Crystal & Space group & Case & Method & Remark & E_vac − E_F [eV] & measured \\
\hline
TiTe2 & - & ultrathin sheet & rSCAN & - & 5.03 & - \\
L10 NiZn (110) surface & P4/mmm & 7.7 Å thick layer & GGA-PBE & - & 4.49 & - \\
B27 TiSi (100) surface & - & 6.5 Å thick layer & PW91 & - & 2.90 & - \\
tetragonal WTiO4 (100) surface & I-4m2 & 3.9 Å thick layer & LDA & - & 4.29 & - \\
Ta2Se & P4/nmm & (100) surface, 8.4 Å film & rev-vdW-DF2 & - & 4.26 & - \\
orthorhombic Ag2PdSn (100) surface & Pmmn & 7.0 Å thick layer & GGA-PBE & - & 4.51 & - \\
NiPt & R-3m & (11-20) surface, 5.4 Å film & revPBE & - & 4.51 & - \\
tetragonal BaNi2As2 (101) surface & - & 11.6 Å thick layer & GGA-PBE & - & 4.10 & - \\
monoclinic TiMo2VTe8 & Pm & ultrathin sheet, 2-layer slab & PBE+D3(BJ) & doubtful & 4.80 & - \\
rock-salt GeC (001) surface & - & 6.5 Å thick layer & GGA-PBEsol & - & 4.80 & - \\
rhombohedral GaP (0001) surface & R-3m & 12.9 Å thick layer & PBEsol+SOC & - & 4.48 & GaP (F-43m): work function = 4.8 eV \\
Al2Cu & P-3m1 & (11-20) surface, 4.3 Å film & GGA-PBEsol & doubtful & 4.27 & - \\
hexagonal Na3Bi & P63/mmc & (0001) surface, 14.4 Å film & LDA & - & 2.99 & - \\
omega-phase Zr (0001) surface & - & 11.4 Å thick layer & AM05 & - & 2.56 & Zr (P63/mmc): work function = 3.95 eV (photoelectric yield) \\
orthorhombic CoFe (001) surface & Imma & 7.9 Å thick layer & r²SCAN & - & 4.90 & - \\
orthorhombic FeCoB (110) surface & Fmmm & 7.1 Å thick layer & GGA-PBEsol & - & 4.54 & - \\
tetragonal Ir3Rh (100) surface & I4/mmm & 5.7 Å thick layer & GGA-PBE & - & 5.39 & - \\
TiNbP2 & Imm2 & (100) surface, 9.9 Å film & GGA-PBE & - & 4.57 & - \\
CeAl3 & Pm-3m & (111) surface, 5.0 Å film & GGA-PBEsol & - & 3.34 & - \\
orthorhombic SrIn2Al2 (100) surface & Imm2 & 9.4 Å thick layer & GGA-PBE & - & 3.77 & - \\
TiVSi4 & F222 & (110) surface, 4.0 Å film & GGA-PBE & - & 3.96 & - \\
trigonal ZrTa2C3 (10-10) surface & P-3m1 & 5.5 Å thick layer & GGA-PBE & - & 4.49 & - \\
Al2GeI2 & - & ultrathin sheet & rVV10 & - & 4.79 & - \\
cubic RuFe (110) surface & Pm-3m & 6.3 Å thick layer & GGA-PBE & - & 4.86 & - \\
TaWS4 & Cm & sheet, 3 layers & r2SCAN+rVV10 & - & 6.04 & - \\
tetragonal ZrS (110) surface & P4/nmm & 5.1 Å thick layer & RPBE & - & 3.04 & - \\
hexagonal ordered Hf0.5Zr0.5 (11-20) surface & P-6m2 & 6.3 Å thick layer & r²SCAN & - & 3.04 & - \\
tetragonal GaSn (100) surface & I-4m2 & 13.9 Å thick layer & GGA-PBE & - & 4.11 & - \\
hexagonal NiFe (11-20) surface & P-6m2 & 7.4 Å thick layer & GGA-PBEsol & - & 4.35 & - \\
cubic Li2AgCd (100) surface & F-43m & 4.6 Å thick layer & rev-vdW-DF2 & - & 3.63 & - \\
rhombohedral PbSnSe3 & R3m & ultrathin sheet, 2-layer slab & rev-vdW-DF2 & doubtful & 5.89 & - \\
mitrofanovite Pt3Te4 & R-3m & (10-11) surface, 3.4 Å film & GGA-PBEsol & - & 5.06 & - \\